formula, symmetry, case, functional, calculated Eg [eV], experiment
ScVSi₄, -, "(110) thin film, thickness t ≈ 8 Å (ordered-cell indices)", PBEsol, 0.00, -
monoclinic TaSn₃Se₈, "P2/m, no. 10", "ultrathin sheet, 2 monolayers", r2SCAN+rVV10, 0.00, -
rhombohedral CdZnO₂(112̄0), "R3m, no. 160", d_slab = 5.0 Å, LDA, 1.02, -
rhombohedral Fe₄CoNi₂, "R3̄m, no. 166", -, PBE, 0.00, -
antifluorite Li₂O(111), -, d_slab = 21.4 Å, PBE, 2.97, bulk Li2O (Fm-3m): optical gap = 6.6 eV (optical absorption)
rhombohedral NiPt(101̄0), "R3̄m, no. 166", d_slab = 4.6 Å, PBEsol, 0.00, "bulk Pt0.5Ni0.5 (alloy, disordered fcc, Fm-3m): band gap = 0 eV (a metal, no gap)"
tetragonal SnCuS₂, "P4mm, no. 99", "ultrathin sheet, 2 monolayers", LDA, 0.00, -
rhombohedral Pb₄CdSTe₄(112̄0), "R3m, no. 160", d_slab = 8.8 Å, LDA, 0.94, -
monoclinic YAlGaN₃, "Cc, no. 9", -, PBE, 2.42, -
rhombohedral InGaAl₂P₄(112̄0), "R3m, no. 160", d_slab = 9.8 Å, HSE06+D3(BJ), 1.68, -
tetragonal TaMoN(100), "P4/nmm, no. 129", d_slab = 7.7 Å, PBE, 0.00, -
hexagonal Cd₄Te₃Se, "P6₃mc, no. 186", -, r²SCAN, 1.02, -
rock-salt VC(001), -, d_slab = 4.1 Å, PBEsol, 0.00, "bulk VC (NaCl type, Fm-3m): band gap = 0 eV (a metal, no gap)"
TaNbO2S2, Cm, "sheet, 1 layer", PBE, 0.00, -
trigonal Ga₂AlAs₂Sb(112̄0), "P3m1, no. 156", d_slab = 4.2 Å, PBE, 1.51, -
alpha-Ga₂O₃, "R3̄c, no. 167", -, HSEsol, 4.44, "band gap = 5.1 eV (α, corundum)"